Calculated properties

| Formula | Symmetry | System | measured | Functional | Remark | Result |
|---|---|---|---|---|---|---|
| PbAs2S4 | Pnma, #62 | P = 8 GPa | PbAs2S4 (Pnma): a = 7.89, b = 4.19, c = 19.62 Å (diffraction, on the paper's own axes); PbAs2S4 (sartorite, P21/c) at ambient pressure: density 5.05 g/cm³ | DFT (PBE) | - | unit-cell parameter a 8.569 Å; unit-cell edge length b 3.655 Å; c 17.57 Å; calculated density 5.859 g/cc; mean distance to the closest neighbouring atom 2.444 Å; minimum first-shell coordination distance d_min of S 2.292 Å |
| calcite-type zinc(II) carbonate | - | P = 15 GPa | - | DFT (PBE) | - | calculated band gap 3.88 eV |
| cubic CsHgCl3 | Pm-3m, #221 | uniaxial [110] strain of +0.75% | - | PBEsol+D3 | - | lowest q = 0 optical phonon frequency ν_opt (minus sign if imaginary) 39.51 cm⁻¹ |
| BaSrTi2O6 | Pmm2 | +2.25% uniaxial strain along [100] | - | rigid-ion Morse (force field) | doubtful | volume 12.5 Å³/atom |
| AgGaSeS | I212121, #24 | - | - | DFT (PBEsol) | - | CBM effective mass 0.09 m₀ |
| SnCdSi2O6 | C2/c, #15 | - | - | DFT (r2SCAN) | - | volume 12.9 Å³/atom |
| Ti2TaCu6Pt3 | Pmm2, #25 | - | - | DFT (r2SCAN) | - | formation enthalpy -0.20 eV/atom |
| VSnS4 | - | 2D form, both in-plane lattice constants changed by +1% | - | DFT (PBEsol) | - | mean distance to the closest neighbouring atom 2.401 Å; geometric thickness (center to center of the outermost atoms) 2.831 Å; minimum first-shell coordination distance d_min of V 2.358 Å; maximum distance from V to its first-shell neighbors 2.387 Å |
| TiIrSi4 | Amm2 | - | - | DFT-LDA | doubtful: it includes the strain energy of another functional's geometry | formation enthalpy -0.37 eV/atom |
| CaCl2 | Fm-3m | - | CaCl2 (Pnnm): volume 28.09 Å³/atom (diffraction) | DFT (PBE) | - | volume 25.5 Å³/atom |
| tungsten(IV) sulfide (WS2) | P63/mmc, #194 | (0001)-plane biaxial strain: -1.2% | WS2 (P63/mmc): highest zone-centre phonon 438 cm⁻¹ (at 300 K, by infrared reflectance, on a pressed pellet) | optB86b-vdW | without LO-TO splitting | highest optical phonon frequency at Γ 438 cm⁻¹ |
| Ba2Co2Pd3Al4 | Cmce, #64 | - | - | DFT (PBE) | - | maximum site-projected spin moment 0.000 μB |